## zinc-blende gallium nitride, uniaxial strain ε = +3% along [111]
WC results
atomic volume: 12.0 Å3/atom
lab value: unstrained GaN (P63mc): volume = 11.52 Å³/atom (diffraction)

## silicon carbide (P4_2/mnm)
MACE-MPA-0 (machine-learned potential) results
atomic volume: 11.0 Å3/atom
lab value: SiC (R3m): volume = 10.35 Å³/atom (diffraction)

## Ga2AlNAs2 (I-4m2), at p = 5 GPa
PET-OMat-S (machine-learned potential) results
atomic volume: 18.1 Å3/atom

## LuAl2Si2 (P-3m1), biaxially strained by +1.6% in the (0001) plane
PBEsol+D3 results
atomic volume: 18.9 Å3/atom

## CrTiAs2 (P-3m1)
r2SCAN meta-GGA results
atomic volume: 17.1 Å3/atom

## NaInP2Se3S3 (P1)
PET-OMat-S+D3(BJ) (machine-learned potential) results
atomic volume: 23.4 Å3/atom

## Lu3CuO6 (P-1), +2% uniaxial strain along [100]
MACE-MPA-0 (machine-learned potential) results
atomic volume: 12.4 Å3/atom

## Nb3AlC2N2 (P3m1)
AM05 results
atomic volume: 12.7 Å3/atom

## Pb2CdSnS4 (Pmm2)
PET-OMAD-S (machine-learned potential) results
atomic volume: 23.6 Å3/atom

## Nb4AlC2P (P-6m2)
PET-MAD-S 1.6 (machine-learned potential) results
atomic volume: 14.2 Å3/atom

## MgZn2S3 (I-4m2), at p = 1 GPa
vdW-DF3-opt1 results
atomic volume: 20.1 Å3/atom

## tetragonal potassium azide, uniaxial strain ε = -1% along [100]
MS1 results
atomic volume: 17.0 Å3/atom
lab value: unstrained KN3 (I4/mcm): volume = 16.62 Å³/atom (diffraction)

## Ta2WCu (Fm-3m)
PET-OMat-S (machine-learned potential) results
atomic volume: 16.4 Å3/atom

## InGa2P2As (I-4m2)
vdW-DF3-opt2 results
atomic volume: 23.1 Å3/atom

## ferroelectric LiNbO3 (R3c), +1% biaxial strain in the (0001) plane
r2SCAN meta-GGA results
atomic volume: 10.7 Å3/atom
lab value: unstrained LiNbO3 (R3c): volume = 10.55 Å³/atom (diffraction)

## Ba2CoAgC (P4/mmm), at p = 3 GPa
r2SCAN meta-GGA results
atomic volume: 23.7 Å3/atom

## Cd2AsI (I-42d)
HSE06 hybrid DFT results
atomic volume: 34.4 Å3/atom

## MgPb3Sn2Te6 (C2/m)
PET-OMAD-S (machine-learned potential) results
atomic volume: 31.3 Å3/atom

## Ti3SO5 (P31m)
GFN1-xTB (tight binding) results
atomic volume: 11.9 Å3/atom

## Ti6O (P-31m), uniaxial strain ε = +2.4% along [0001]
PET-OMat-S (machine-learned potential) results
atomic volume: 15.5 Å3/atom
lab value: unstrained Ti6O (P-31m): volume = 15.43 Å³/atom (diffraction)

## fluorine (I4/m), at p = 0.5 GPa
rVV10 results
atomic volume: 14.5 Å3/atom

## Pb2Se3S (Fmm2)
r2SCAN meta-GGA results
atomic volume: 26.4 Å3/atom

## MgZrAuZn (F-43m)
PBEsol+SOC results
atomic volume: 17.7 Å3/atom

## OsHI6 (C2/m), at 2 GPa
optB88-vdW results
atomic volume: 29.7 Å3/atom

## Hf2ZrTa3Cu2 (I4mm)
BEEF-vdW results
atomic volume: 18.5 Å3/atom

## half-Heusler ScAuSn (F-43m)
MS2 results
atomic volume: 22.2 Å3/atom
lab value: volume = 22.04 Å³/atom (diffraction)

## PdCu2 (C2/m), uniaxial strain ε = +2.4% along [100]
r2SCAN meta-GGA results
atomic volume: 12.8 Å3/atom

## YHfRu2 (P4/mmm)
MACE-MPA-0 (machine-learned potential) results
atomic volume: 18.5 Å3/atom

## Be2PN3 (Cmc2_1), at p = 10 GPa
optPBE-vdW results
atomic volume: 7.7 Å3/atom

## TiCu7 (Fm-3m)
r2SCAN+rVV10 results
atomic volume: 12.1 Å3/atom

## ZnAlSbTe (R3m)
OFR2 results
atomic volume: 28.4 Å3/atom

## Zr2TiPd3Zn6 (Imm2)
DFT (PBEsol) results
atomic volume: 15.2 Å3/atom